Crystal  Space group  Method  Remark  Result  experiment
LuPO4  Cmcm  r2SCAN meta-GGA  -  calculated bandgap 6.59 eV  LuPO4 (I41/amd): optical gap 8.6 eV (host exciton creation energy)
CdO  P42/mnm  HSE06 hybrid DFT  -  magnetization M 0.00 Bohr magnetons per atom  -
Rh$_{6}$TiB$_{4}$  P$\bar{6}$m2, No. 187  r2SCAN meta-GGA  the magnetic order is undecided  largest atomic magnetic moment 0.36 Bohr magnetons; magnetic polarization J 0.05 T; abs((N_↑ − N_↓)/(N_↑ + N_↓)) at E$_{F}$ 6 %; FM stabilisation energy against the most favourable competing order 0.0 meV per magnetic atom  -
Pb$_{2}$CaF$_{6}$  Immm, No. 71  DFT (PBEsol)  -  static dielectric constant ε$_{0}$ 19.2  -